Formula	Symmetry	System	Functional	Result	lab value
tetragonal CsSrH₂F	No. 123	at the lattice parameters of CsCaH₂F	DD-PBE0	theoretical smallest direct gap 4.817 eV	-
monoclinic AuAlS₂	No. 15	biaxially strained by +1.5% in the (001) plane, cell otherwise fixed	evGW0@PBEsol	theoretical smallest direct gap 1.911 eV	-
orthorhombic BaSn₂F₆	No. 71	-	DFT (LDA)	theoretical smallest direct gap 3.741 eV	-
tetragonal CsNa₄CuO₂Se	No. 123	-	DFT-HSE06	theoretical smallest direct gap 2.177 eV	-
orthorhombic LiRhF₄	No. 65	+1.2% uniaxial deformation along [010]	DFT-HSE06	theoretical smallest direct gap 3.980 eV; energy relative to the unstrained cell 0.137 meV/atom; uniaxial stress, positive in tension 0.265 GPa	-
cubic Mg₄SiGeO₈	No. 216	-	RS-DDH	theoretical smallest direct gap 7.434 eV	-
orthorhombic GaAlPBi	No. 25	-	DFT-HSE06	theoretical smallest direct gap 0.335 eV; hole mass (harmonic mean over directions) 0.094 m_e	-
palmierite-type Ba₃V₂O₈	-	-	PBE0	theoretical smallest direct gap 6.325 eV	optical gap 3.57 eV (powder, diffuse reflectance edge)
tetragonal B₄PAsSb₂	No. 121	(001) in-plane biaxial strain of -1.5%	DFT-HSE06	theoretical smallest direct gap 1.434 eV	-
CdHgZn2S4	P-42m	-	DFT-HSE06	theoretical smallest direct gap 1.994 eV; hole mass (harmonic mean over directions) 0.351 m_e	-
monoclinic Mg₄STe₃	No. 8	biaxially strained by +2% in the (001) plane, cell otherwise fixed	DFT (LDA)	theoretical smallest direct gap 1.787 eV	-
ZnHgSn2O6	R3	-	mTASK	theoretical smallest direct gap 1.718 eV	-
monoclinic Na₂ZnPbSeS₃	No. 8	-	DFT-PBEsol	theoretical smallest direct gap 0.302 eV	-
orthorhombic CdZnSSe	No. 25	(001) in-plane biaxial strain of -1.2%	PBE0	theoretical smallest direct gap 2.652 eV	Cd0.5Zn0.5S0.5Se0.5 (wurtzite, P63mc): band gap 2.45 eV (film, 300 K, optical transmission)
In2GaAl3P6	P3m1	-	DFT-PBEsol	theoretical smallest direct gap 1.106 eV	-
zinc-blende BeSe	No. 216	(110) in-plane biaxial strain of -1.6%	DD-RSH-CAM	theoretical smallest direct gap 5.843 eV	unstrained BeSe (zincblende, F-43m): smallest direct gap 5.5 eV (direct gap at zone centre)